Simulation summary

Within SevenNet-0 (machine-learned potential), Sn₂GeSi₄ in R3m is found to have a K0 of 59 GPa.
Pd₆GeSi₂ in P6̄ was studied in MACE-MPA-0 (machine-learned potential), where its K0 equals 161 GPa.
InGa3Al2N6 in P3m1 was studied in SevenNet-0 (machine-learned potential), where its K0 equals 175 GPa.
Within PBE, AlSb is found to have a K0 of 50 GPa. When it is measured, the bulk modulus is 58.2 GPa.
Within PBEsol, AlN in Fm-3m is found to have a K0 of 265 GPa. As measured, it has a bulk modulus of 221 GPa (rock-salt, high-pressure phase, zero-pressure value, energy-dispersive XRD).
Within MACE-MPA-0 (machine-learned potential), ZrSiN2O in Cc is found to have a K0 of 121 GPa.
Within PET-OMAD-S (machine-learned potential), Ge₃As₄ in Fd3̄m is found to have a K0 of 66 GPa.
Within PBEsol, Ba2TiPbO6 in Fm-3m is found to have a K0 of 148 GPa.